First-principles data

| Crystal | Symmetry | Case | Functional | Remark | Calculated minimum vertical band gap [eV] | observed |
|---|---|---|---|---|---|---|
| gallium(III) arsenide (GaAs) | - | - | DFT-PBEsol | - | 0.416 | band gap = 1.4 eV (cubic, 298 K) |
| spinel cadmium aluminate | Fd3̄m, #227 | - | HSE06@PBE | - | 4.402 | - |
| GeSi5N8 | Pm | -1.5% uniaxial strain along [010] | mBJ | - | 5.177 | - |
| monoclinic CSi₄ | C2, #5 | - | HSE06@PBE | - | 1.075 | - |
| table salt (NaCl) | - | uniaxially strained by +2% along [001] | GW (G0W0@PBEsol) | - | 7.930 | unstrained NaCl (Fm-3m): band gap = 9.0 eV |
| trigonal Mg₆SeTe₅ | P3m1, #156 | - | DFT (LDA) | - | 1.854 | - |
| Y2SnSiO7 | Cm | - | HSEsol | - | 5.565 | - |
| orthorhombic O₅SnW | Amm2, #38 | - | DFT-r2SCAN | - | 0.745 | - |
| orthorhombic ordered Hf₀.₅Zr₀.₅O₂ | Pmmn, #59 | - | GW (G0W0@PBE) | - | 5.813 | - |
| hexagonal ordered Ge₀.₇₅Si₀.₂₅ | P6₃mc, #186 | under +3% shear between [0001] and [11̄00] | PBE0 | - | 1.448 | - |
| orthorhombic AuBiF₄ | Cmmm, #65 | - | DFT-PBEsol | - | 0.407 | - |
| monoclinic PtSe₈Sn₃ | C2/m, #12 | (001) plane strained biaxially by +0.5% | DFT (LDA) | - | 0.679 | - |
| monoclinic ordered MoS₁.₅Se₀.₂₅Te₀.₂₅ | Pm, #6 | at a pressure of 4 GPa | HSE06@PBE | - | 1.543 | - |
| Cs2HgS2O6 | R-3m | - | DFT-PBEsol | - | 1.827 | - |
| GaAlO3 | Pmn21 | - | DFT-r2SCAN | - | 3.211 | GaAlO3 (alloy, R-3c): band gap = 6.45 eV (film, XPS energy-loss onset) |
| CuAu-type In₀.₅Ga₀.₅As | - | - | r2SCAN+D3(BJ) | doubtful: the gap is so narrow that the bands may be crossed or inverted | 0.052 | In0.5Ga0.5As (alloy, F-43m): band gap = 0.75 eV |
| rhombohedral LuNaO₂ | R3̄m, #166 | - | DFT-PBE | - | 3.586 | - |
| beta-germanium(IV) nitride | - | uniaxially strained by -1.5% along [11̄00] | DFT-PBEsol | - | 2.199 | - |
| trigonal C₈HfSi₇ | P3m1, #156 | - | GFN1-xTB (tight binding) | - | 1.344 | - |
| tetragonal CaI₂O₂Zr | P4mm, #99 | at a pressure of 0.5 GPa | DFT (LDA) | - | 2.194 | - |
| rhombohedral GaInO₆Zn₃ | R3m, #160 | uniaxially strained by +1.2% along [11̄00] | DFT-PBEsol | - | 0.977 | - |
| monoclinic ordered Mg₀.₇₅Zn₀.₂₅S | C2/m, #12 | - | WC | - | 1.909 | - |
| trigonal ordered In₀.₂₅Ga₀.₇₅Te₀.₂₅Se₀.₇₅ | P3m1, #156 | (0001) plane strained biaxially by -2.4% | PBEsol+D3(BJ) | - | 0.792 | - |
| trigonal ordered Ga₀.₅Al₀.₅N | P3m1, #156 | (101̄0) plane strained biaxially by -2.4% | GW (G0W0@PBE) | - | 4.107 | - |
| orthorhombic ordered Hf₀.₂₅Zr₀.₅Ti₀.₂₅O₂ | Amm2, #38 | - | optB86b-vdW+U | - | 3.379 | - |
| ZnTe | F-43m | - | DFT-HSE06 | - | 1.736 | band gap = 2.26 eV (298 K) |
| B6N5P | Cm | +2.4% biaxial strain in the (001) plane | DFT (LDA) | - | 2.172 | - |
| AuCuO4F2 | - | sheet | LDA+U | - | 1.167 | - |
| WMoS4 | P-6m2 | +2% biaxial strain in the (0001) plane, other dimensions held | optB88-vdW | - | 1.355 | unstrained Mo0.5W0.5S2 (alloy, P63/mmc): smallest direct gap = 1.86 eV (300 K, A exciton transition energy, exciton binding not added) |
| rhombohedral O₆Pb₂SnZr | R3m, #160 | - | HSE06@PBE | - | 4.527 | - |
| CdZnSi2O6 | R3 | - | DFT-r2SCAN | - | 3.829 | - |
| monoclinic ordered In₀.₇₅Ga₀.₂₅Te₀.₅Se₀.₅ | Cm, #8 | uniaxially strained by -1.5% along [100] | vdW-DF-cx | doubtful: the gap is so narrow that the bands may be crossed or inverted | 0.146 | - |